Volume: calculated and measured

high-temperature Ru2Ge3
- calculated, GGA-PBE: 15.65 Å³/atom
- calculated, r²SCAN: 15.26 Å³/atom
- calculated, LDA: 14.75 Å³/atom
- calculated, HSE: 15.03 Å³/atom
- calculated, PBE0: 15.02 Å³/atom
- lab: 14.76 Å³/atom (diffraction)

Tl4Sn5Sb8Se24 (C2/m)
- calculated, r2SCAN+rVV10: 27.46 Å³/atom
- lab: 27.45 Å³/atom (293 K, diffraction)

NH4NaPO3F·H2O (Pc)
- calculated, r2SCAN+rVV10: 9.22 Å³/atom
- lab: 9.63 Å³/atom (299 K, diffraction)

Ba3GeI2 (Fddd)
- calculated, r2SCAN+rVV10: 43.39 Å³/atom
- lab: 43.70 Å³/atom (diffraction)

YCrB4 (Pbam)
- calculated, r2SCAN+rVV10: 9.79 Å³/atom
- calculated, GGA-PBE: 9.75 Å³/atom
- calculated, GGA-PBEsol: 9.53 Å³/atom
- calculated, revTPSS: 9.62 Å³/atom
- calculated, r²SCAN: 9.84 Å³/atom
- lab: 9.87 Å³/atom (diffraction)

C2H7O8P2Yb (P-1)
- calculated, r2SCAN+rVV10: 9.94 Å³/atom
- lab: 10.39 Å³/atom (173 K, diffraction)

C14 YMg2 (P63/mmc)
- calculated, SevenNet-0 (machine-learned potential): 25.99 Å³/atom
- calculated, GGA-PBE: 26.06 Å³/atom
- calculated, PET-MAD-S 1.6 (machine-learned potential): 26.28 Å³/atom
- calculated, r²SCAN: 26.07 Å³/atom
- calculated, GGA-PBEsol: 25.33 Å³/atom
- lab: 25.65 Å³/atom (diffraction)

Ca3HfSi2O9 (P21/c)
- calculated, r²SCAN: 12.96 Å³/atom
- lab: 12.97 Å³/atom (diffraction)

LaPt2B (P6222)
- calculated, r²SCAN: 17.75 Å³/atom
- calculated, SevenNet-l3i5 (machine-learned potential): 17.93 Å³/atom
- calculated, PET-OMAD-S (machine-learned potential): 17.27 Å³/atom
- calculated, GGA-PBE: 17.9 Å³/atom
- calculated, r2SCAN+rVV10: 17.51 Å³/atom
- lab: 17.38 Å³/atom (diffraction)

InVTe2O8 (P21/c)
- calculated, r2SCAN+U+rVV10: 13.86 Å³/atom
- calculated, r2SCAN+rVV10: 13.86 Å³/atom
- lab: 14.09 Å³/atom (200 K, diffraction)

3R-ZrCl2 (R3m)
- calculated, GGA-PBEsol: 22.45 Å³/atom
- calculated, r2SCANh: 22.47 Å³/atom
- calculated, BEEF-vdW: 22.92 Å³/atom
- calculated, LDA: 20.2 Å³/atom
- calculated, GGA-PBE: 25.26 Å³/atom
- lab: 21.33 Å³/atom (diffraction)

CsTmCdTe3 (Cmcm)
- calculated, LDA: 33.85 Å³/atom
- calculated, PBE0: 37.9 Å³/atom
- calculated, HSE: 37.99 Å³/atom
- calculated, GGA-PBE: 38.58 Å³/atom
- calculated, AM05: 36.99 Å³/atom
- lab: 36.54 Å³/atom (293 K, diffraction)